Computed values

[PBEsol] CaMg2Sb2O8 (P-3, trigonal): volume per atom = 16 Å³/atom
[MACE-MPA-0 (machine-learned potential)] HfZrV2Ge2 (I4mm, tetragonal): volume per atom = 17 Å³/atom
[GFN1-xTB (tight binding)] In5P2As3 (R3m, rhombohedral): volume per atom = 27 Å³/atom
[HSE06] VSi (Pnma, orthorhombic): volume per atom = 13 Å³/atom
[HSE06] In2Au4SbBi (Fmmm) (remark: doubtful: it relaxed to a cell whose proportions differ from the given one's by over 8%): volume per atom = 24 Å³/atom
[PBEsol] theta-MnN (I4/mmm), +3% uniaxial strain along [110]: volume per atom = 9 Å³/atom
[HSE06] wurtzite MgTe (P63mc), +1.5% biaxial strain in the (0001) plane: volume per atom = 34 Å³/atom; vs experimental value: unstrained MgTe (P63mc): volume = 33.00 Å³/atom (diffraction)
[HSE06] Ag3Y6Al2In (Immm): volume per atom = 25 Å³/atom
[HSE06] MgCdPbZnSe4 (I-4, tetragonal): volume per atom = 29 Å³/atom
[r2SCAN] Zr2Fe2Al (C2/m, monoclinic): volume per atom = 16 Å³/atom
[MS-B86bl] SrPdSb (P63/mmc, hexagonal): volume per atom = 28 Å³/atom
[HSEsol+SOC] BaAsF (Cmcm, orthorhombic), under biaxial strain of -2% in the (001) plane: volume per atom = 23 Å³/atom